Calculated properties

Formula	Symmetry	Case	Theory	Result	lab value
orthorhombic zirconia (ZrO2)	Pca2_1, orthorhombic	+2% isotropic strain within the (100) plane	PBE	a-axis lattice constant 5.254 Å; lattice constant b 5.204 Å; unit-cell parameter c 5.233 Å; ρ_calc 5.721 g/cm^3; mean nearest-neighbor separation 2.098 Å; d_min(O–first shell) 2.069 Å	ZrO2 (Pca21): a = 5.26, b = 5.068, c = 5.077 Å (diffraction, on the paper's own axes); unstrained ZrO2 (baddeleyite, P21/c): density = 5.69 g/cm³ (pigment, specific gravity)
monoclinic zinc metasilicate (ZnSiO3)	Cm, monoclinic	-	r2SCAN	calculated minimum direct band gap 1.298 eV	-